{"compound": "triclinic C4H5N3O2", "space_group": "P1", "system": "pressurized to 6 GPa", "experiment": "C4H5N3O2 (P1) at ambient pressure: volume 9.69 Å³/atom (105 K, diffraction)", "method": "rVV10", "volume [Å³/atom]": 7.7}
{"compound": "tetragonal Pb2SnSiP4", "space_group": "I-4", "method": "sX-LDA", "computed bandgap energy [eV]": 0.17}
{"compound": "orthorhombic Na2H11PO8", "space_group": "Pmn21", "system": "uniaxial strain ∥ [100]: -1.5%", "method": "HSE06+D3(BJ)", "computed bandgap energy [eV]": 7.25}
{"compound": "rhombohedral CuGeBiSe", "space_group": "R3m", "method": "MACE-MPA-0 (machine-learned potential)", "heat of formation [eV atom⁻¹]": -0.05}
{"compound": "rhombohedral FePdF6 (iron palladium fluoride)", "space_group": "R-3", "method": "DFT-LDA", "magnetic moment [Bohr magnetons per atom]": 0.50}
{"compound": "trigonal WSSe", "space_group": "P3m1", "experiment": "WSSe (R3m): optical gap 1.84 eV (film, 1 layer, photoluminescence band centre)", "method": "HSE06+D3", "computed bandgap energy [eV]": 1.18}
{"compound": "monoclinic Al2TeS4", "space_group": "C2/m", "method": "PBEsol+D3(BJ)", "effective mass of electrons [m_e]": 0.37}
{"compound": "cubic Zn-In compound ZnIn2", "space_group": "Fm-3m", "method": "DFT (PBEsol)", "ν (Hill average)": 0.377, "aggregate compressional wave velocity VP [km/s]": 3.078, "polycrystalline transverse sound velocity [km/s]": 1.367, "Debye temperature from elastic constants [K]": 161.7}